Calculated properties

According to revTPSS, tetragonal Ta2Nb5WC2N6 (space group #107) (remark: doubtful: it includes the strain energy of another functional's geometry) has an E_form of -0.8 eV/atom.

At the PBEsol level, triclinic HfMn3Fe3Si4Ge2 (space group #1) (remark: not the ground state) shows a calculated energy band gap of 0.0 eV.

According to PBE, the (110) surface of NiCoAl (space group F-43m) (7.8 Å film) has an average nearest-neighbour interatomic distance of 2.320 angstrom, a film thickness (nucleus to nucleus) of 6.133 angstrom and a shortest nearest-neighbor distance of 2.280 angstrom.

According to PBEsol, cubic ordered CsBr0.25Cl0.75 (space group #229) has an E_form of -2.0 eV/atom.

According to rVV10, a neutral Si vacancy (site 9 of 11) in GeSi11 (space group P3m1) (36-atom cell) has a total spin moment m_s of the cell of 0.095 Bohr magnetons and a largest local spin magnetic moment μ_spin of 0.008 Bohr magnetons.

When LiTaO3 (R3c) is measured, the volume is 10.56 Å³/atom (diffraction). At the PBE level, LiTaO3 (space group R-3c) shows a mean atomic volume of 11 Å3/atom.

According to PET-MAD-S 1.6+D3(BJ) (machine-learned potential), monoclinic YSc5N6 (space group #10) has a G_H of 161.0 GPa, a modulus of elasticity (Hill average) of 376.4 GPa, a ν_H of 0.169, a longitudinal wave velocity of the polycrystalline aggregate of 9.263 km s⁻¹, a S-wave velocity of the polycrystalline material of 5.846 km s⁻¹ and a Debye temperature from elastic wave velocities of 844.0 K.

At the LDA level, a 2D sheet of monoclinic ordered In0.25Ga0.75Se (space group #8) (1L) (remark: doubtful: it includes the strain energy of another functional's geometry) shows an E_form of -0.5 eV/atom.

At the PBE level, monoclinic ordered Mg0.25Cd0.25Zn0.5O (space group #6) shows a length of lattice vector a of 5.442 angstrom, a cell parameter along the b axis of 3.361 angstrom, a lattice parameter c of 5.867 angstrom and a β (conventional cell) of 90.51 deg.

At the vdW-DF level, the (11-20) face of hR3-CaSi2 (7.6 Å thick) shows an electron work function of 3.5 eV.

At the LDA level, Zn substituting for Pt (site 1 of 2) in Fe3Pt4Ni5 (space group Pmmm) (25% Zn) shows a D(E) averaged from about 0.4 eV below to about 0.4 eV above E_F of 0.980 states/eV per atom, a degree of spin polarisation around E_F of -54.66 %, a total spin moment m_s of the cell of 12.67 Bohr magnetons and a largest local spin magnetic moment μ_spin of 3.031 Bohr magnetons.

According to revPBE, a 2D sheet of TiPt2S2Se4 (remark: doubtful: it includes the strain energy of another functional's geometry) has an E_form of -0.6 eV/atom.

According to PBEsol, the point defect Vac_Zr⁰ in tetragonal ZrCuSiP (space group #129) (32-atom simulation cell, with respect to the elemental phases) has a defect formation energy of 4.8 eV.

At the LDA level, the (100) surface of Si (space group C2/m) (10.4 Å film, hydrogen-capped) shows an E_vac − E_VBM of 5.0 eV.

At the PBE+D3(BJ) level, the point defect Vac_Ta⁰ (site 4 of 4) in trigonal TaSSe (space group #156) (36-atom supercell) shows an average outward movement of the atoms coordinating the defect site of 0.491 angstrom and a greatest distance moved by any host atom of 1.453 angstrom.

At the r2SCAN level, the point defect Ta_Nb (site 3 of 5) in monoclinic Nb5C2N3 (space group #8) (site fraction 1/15) shows a substitution energy E_sub of -0.1 eV.

According to r²SCAN+rVV10, triclinic PdPtSe4O10 (space group #2) (remark: doubtful: it includes the strain energy of another functional's geometry) has an E_form of -0.7 eV/atom.

According to PBE, GeSn5N8 (space group Pm) has a mean atomic volume of 16 Å3/atom.

At the PBEsol level, Sr4SeS3 (space group Pm-3m) shows a harmonic average of the effective mass of holes over crystal directions of 0.462 m₀, a G_H of 33.08 GPa, a modulus of elasticity (Hill average) of 81.60 GPa, a highest Γ-point phonon frequency of the simulation cell of 200.1 cm^-1, an excess enthalpy over a mechanical mixture of Fm-3m SrSe and Fm-3m SrS of 11.06 meV atom⁻¹ and a ν_H of 0.233.

At the LDA level, the (001) face of cubic MnSe (space group #225) (7.7 Å thick) (remark: doubtful) shows a D(E) averaged from about 0.2 eV below to about 0.2 eV above E_F of 0.809 states/eV per atom.

According to PBE, β-Ge3N4 (space group P63/m) has a calculated energy band gap of 2.0 eV.

According to LDA, the (10-10) surface of wurtzite AlN (space group P63mc) (5.4 Å film) (remark: doubtful: it includes the strain energy of another functional's geometry) has a surface energy per unit area of 2.2 J m⁻².

According to PBE, the (11-20) face of trigonal ordered Cd0.5Hg0.5S (space group #156) (4.2 Å thick) has a conduction band minimum below the vacuum level of 4.1 eV.

According to WC, MnP-type PdGe has a D(E) averaged from about 0.4 eV below to about 0.4 eV above E_F of 0.281 states/eV per atom.

At the LDA level, the (110) surface of L10 NiPt (space group P4/mmm) (9.5 Å film) shows a net magnetization of 0.4 μB/atom.

At the PBE level, the (11-20) face of 2H-BaMnO3 (space group #194) (11.5 Å thick) (remark: not the ground state) shows a net magnetization of 0.6 μB/atom.

According to PBEsol, the (110) surface of alpha-Sn (space group Fd-3m) (6.9 Å film, hydrogen-capped) has an E_vac − E_VBM of 4.6 eV.

According to LDA, the (11-20) face of trigonal ordered In0.5Al0.5N (space group #156) (5.0 Å thick) has an E_vac − E_VBM of 5.3 eV.

According to PBEsol, the (11-20) face of hexagonal YTeCl (space group #186) (6.4 Å thick) has a surface energy per unit area of 0.6 J m⁻².

According to HSE06@PBE, the point defect Bi_Ge in monoclinic GeSi2O6 (space group #5) (site fraction 1/4) has a calculated maximum bandgap in the neighbourhood of the Fermi energy of 3.497 eV, a calculated energy gap between occupied and unoccupied states of 1.507 eV, a total spin moment m_s of the cell of 1 Bohr magnetons and a largest local spin magnetic moment μ_spin of 0.150 Bohr magnetons.

At the PBEsol level, tetragonal Bi2O2Te (space group #139) shows a D(E) averaged from about 0.4 eV below to about 0.4 eV above E_F of 0.057 states/eV per atom.

According to GFN1-xTB (tight binding), trigonal ordered AlAs0.125P0.875 (space group #156) has a mean atomic volume of 21 Å3/atom.